[PBE+D3(BJ)] AsSbSe2Te (R3m) (remark: doubtful: the gap is so narrow that the bands may be inverted): harmonic average of the effective mass of holes over crystal directions = 0.116 m₀
[PBEsol] α-NaFeO2-type KBiS2: volume per atom = 26.6 Å^3/atom; vs measured: volume = 27.18 Å³/atom (293 K, diffraction)
[PBE] GeTiO3 (Amm2, No. 38): harmonic average of the effective mass of holes over crystal directions = 0.776 m₀
[PBE] fcc Co: average DOS within approximately ±0.2 eV of the Fermi level = 1.181 states/eV per atom, mean Fermi speed = 3.730 10⁵ m/s, spin polarization near the Fermi level = -73.59 %, G_VRH = 104.0 GPa, polycrystalline Young's modulus (Hill) = 269.1 GPa, second-order elastic constant C11 = 299.8 GPa; vs measured: Young's modulus = 199.7 GPa (β (fcc), 298 K), C11 = 225 GPa (298 K); Co (ε, hcp, P63/mmc): shear modulus = 77.3 GPa
[r2SCAN] NiSnO3 (R-3, No. 148): computed min. direct gap = 1.997 eV
[PET-MAD-S 1.6 (machine-learned potential)] BaPt5 (P6/mmm, No. 191), -0.5% biaxial strain in the (11-20) plane: strain energy per atom = 0.858 meV per atom, average in-plane normal stress (+ tensile, − compressive) = -1.405 GPa
[PET-MAD-S 1.6 (machine-learned potential)] YSc2InN4 (I4/mmm), -4.5% uniaxial strain along [110]: strain energy per atom = 26.19 meV per atom, uniaxial normal stress (compression negative) = -15.30 GPa
[PBEsol] ZrMoNi6 (Pmm2): average DOS within approximately ±0.2 eV of the Fermi level = 0.814 states/eV per atom
[r2SCAN] W3Sb7 (Im-3m, No. 229): computed band gap = 0.00 eV
[PBEsol+D3(BJ)] Cd (R-3m, No. 166): average DOS within approximately ±0.2 eV of the Fermi level = 0.330 states/eV per atom, mean Fermi speed = 13.90 10⁵ m/s
[PET-OMat-S (machine-learned potential)] NbAs (I41md), +1% biaxial strain in the (110) plane: volume per atom = 18.1 Å^3/atom; vs measured: unstrained NbAs (I41md): volume = 17.39 Å³/atom (diffraction)
[AM05] CsCl-type CuPd, +1% biaxial strain in the (001) plane: lowest zone-center optical phonon frequency (negative if imaginary) = 218.6 cm^-1
[r2SCAN] ordered InSe0.75S0.25, isolated sheet, +0.8% biaxial strain in its plane: average nearest-neighbor distance = 2.614 Å, vertical height h between the lowest and highest atoms = 5.339 Å, shortest S nearest-neighbour distance = 2.548 Å, first-shell S bond distance (max.) = 2.559 Å
[PBEsol] LiPdCu (Imma, No. 74): volume per atom = 14.6 Å^3/atom
[MACE-MPA-0 (machine-learned potential)] YInGa2Al2P6 (Cm, No. 8), -1.6% biaxial strain in the (010) plane: volume per atom = 22.8 Å^3/atom
[PBE] Ge3Si13 (Cm), -1.6% biaxial strain in the (001) plane: computed band gap = 0.41 eV
[HSEsol] ordered In0.5Ga0.5Te (I222, No. 23), -3% biaxial strain in the (001) plane: computed band gap = 0.32 eV
[LDA] hexagonal CdTe, +1% biaxial strain in the (0001) plane: volume per atom = 33.0 Å^3/atom; vs measured: unstrained CdTe (F-43m): volume = 34.01 Å³/atom (diffraction)
[PBE] LiMoP2O8 (P2_1/c, No. 14), -3% uniaxial strain along [100]: maximum local spin moment = 0.852 μ_B, strain energy per atom = 4.963 meV per atom, uniaxial normal stress (compression negative) = -3.884 GPa
[HSE06@PBE] PbI2, isolated sheet: computed band gap = 3.20 eV
[PBEsol] Ba2TiSnO6 (I4/mmm, No. 139), on the lattice of Sr2TiSnO6: computed band gap = 3.41 eV
[r2SCAN] NbMo2 (P-3m1, No. 164), +3.6% biaxial strain in the (0001) plane: cell parameter a = 4.665 Å, cell length c = 2.690 Å, calculated density = 9.329 g/cm³, average nearest-neighbor distance = 2.690 Å, shortest Mo nearest-neighbour distance = 2.690 Å, first-shell Mo bond distance (max.) = 2.846 Å
[PBEsol] ordered InP0.5Sb0.5 (R-3m, No. 166), +3% biaxial strain in the (0001) plane, other dimensions held: average nearest-neighbor distance = 2.859 Å, shortest P nearest-neighbour distance = 2.781 Å, first-shell P bond distance (max.) = 2.781 Å
[PET-OMAD-S (machine-learned potential)] ordered In0.5Ga0.25Al0.25N (Aem2, No. 39): volume per atom = 13.0 Å^3/atom
[PBE] ZrTa2C3 (C2/m, No. 12): average DOS within approximately ±0.4 eV of the Fermi level = 0.288 states/eV per atom, ΔE vs. Immm order = -9.074 meV per atom
[PBEsol] LaNiSi2 (Cmcm, No. 63): average DOS within approximately ±0.2 eV of the Fermi level = 0.444 states/eV per atom
[WC] TiWCo2 (P4/mmm, No. 123): computed band gap = 0.00 eV
[MACE-MPA-0 (machine-learned potential)] Ga2NP (P3m1, No. 156) (remark: without LO-TO splitting): top zone-centre optical mode = 383 cm^-1
[LAK] MgCoO2 (Pmn2_1, No. 31), +2% biaxial strain in the (010) plane: total magnetic moment per atom = 0.75 μB per atom
[HSE06@PBE] ordered Sn0.5Ge0.25Si0.25O2 (C2, No. 5), -0.75% biaxial strain in the (100) plane: computed min. direct gap = 4.453 eV
[LDA] SnGeSiO6 (P2) (remark: doubtful): harmonic average of the effective mass of holes over crystal directions = 2.672 m₀
[PET-MAD-S 1.6 (machine-learned potential)] CuTa (Cmcm, No. 63) (remark: doubtful: it relaxed to a cell whose proportions differ from the given one's by over 8%): G_VRH = 54.82 GPa, polycrystalline Young's modulus (Hill) = 149.0 GPa, Poisson's ratio (Voigt–Reuss–Hill average) = 0.359, longitudinal wave velocity of the polycrystalline aggregate = 4.278 km s⁻¹, transverse acoustic velocity vT in polycrystalline form = 2.008 km s⁻¹, Debye temperature from elastic constants = 273.3 K